First-principles data

Q: What does DFT (PBEsol) give for Y<sub>3</sub>AuIn<sub>5</sub> [P-62m, No. 189]?
A: The density of states within about 0.2 eV of the Fermi level is 0.451 states/eV per atom, the shear modulus (Hill average) is 37.28 GPa, the Young's modulus (Hill average) is 95.50 GPa, the elastic constant C11 is 109.8 GPa, the elastic constant C12 is 57.15 GPa and the elastic constant C13 is 50.56 GPa.

Task: estimate the hybrid DFT (HSE06) result for PbSrAsSbO<sub>6</sub> [F-43m, No. 216].
Answer: density 7.335 g/cm³, mean distance to the nearest neighbour 2.089 Å, lattice constant a 8.103 Å and mean distance from the As site to its 6 nearest neighbours 1.850 Å

Q: What does hybrid DFT (HSE06) give for Cr<sub>6</sub>CSe<sub>2</sub> [C2/m, No. 12] (at the lattice parameters of Ti<sub>6</sub>CSe<sub>2</sub>) (remark: doubtful)?
A: The calculated band gap is 0.00 eV.

Task: estimate the DFT (PBEsol) result for Fe<sub>5</sub>CoNi [R3m, No. 160] (remark: doubtful: the cells may be in different spin or electronic states, so their differences needn't come from the stated change).
Answer: density of states within about 0.2 eV of the Fermi level 1.370 states/eV per atom, spin polarisation near the Fermi level -10.45 % and largest spin moment on one atom 1.446 μB

Task: estimate the rVV10 result for ZrSnSe<sub>2</sub>Te<sub>2</sub> [P2/m, No. 10] (remark: without LO-TO splitting).
Answer: highest zone-center phonon 210 cm-1

Task: estimate the DFT (r2SCAN) result for HfCrRuAl [F-43m, No. 216] (uudd state).
Answer: magnetic moment 0.00 μB/atom

Q: What does DFT (PBEsol) give for Pd7PbP2 [I4/mmm] (-2.4% biaxial strain in the (001) plane) (remark: doubtful)?
A: The density of states within about 0.2 eV of the Fermi level is 0.394 states/eV per atom.

Q: What does DD-r2SCANH give for CsKMnCl<sub>4</sub>Br<sub>2</sub> [I-4m2, No. 119]?
A: The calculated band gap is 2.27 eV.

Task: estimate the HSE06+D3(BJ) result for C<sub>15</sub>H<sub>26</sub>O<sub>3</sub>S [P1, No. 1] (at p = 0.5 GPa).
Answer: calculated smallest direct gap 5.820 eV and hole mass (harmonic mean over directions) 4.035 m_e

Q: What does PBEsol+D3(BJ) give for monoclinic Cu<sub>2</sub>SiS<sub>3</sub>?
A: The calculated band gap is 1.25 eV.
As measured, it has a band gap of 2.56 eV (powder).

Q: What does DFT (PBEsol) give for TiNi<sub>2</sub>Al<sub>5</sub> [P2/m, No. 10]?
A: The lowest optical phonon at the zone centre (negative if imaginary) is -38.70 cm⁻¹.

Task: estimate the PET-OMAD-S (machine-learned potential) result for ScNbBi [I4/mmm, No. 139] (remark: without LO-TO splitting).
Answer: highest zone-center phonon 234 cm-1

Q: What does DFT (r2SCAN) give for Pt<sub>2</sub>AgCu<sub>3</sub>Al<sub>2</sub> [R3m, No. 160]?
A: The calculated band gap is 0.00 eV.

Task: estimate the DFT-LDA result for gray selenium.
Answer: energy relative to the P3221 structure 0.00 meV/atom

Q: What does DFT (r2SCAN) give for LiY<sub>2</sub>Cu<sub>2</sub> [P4/mbm, No. 127]?
A: The volume is 21.3 Å³/atom.

Q: What does DFT (PBEsol) give for LiCd<sub>2</sub>GaTe<sub>4</sub> [I-42m, No. 121]?
A: The elastic constant C33 is 45.41 GPa, the elastic constant C44 is 19.27 GPa, the Poisson's ratio (Hill average) is 0.328, the longitudinal speed of sound in a polycrystal is 3.140 km/s, the transverse speed of sound in a polycrystal is 1.589 km/s and the elastic Debye temperature is 167.3 K.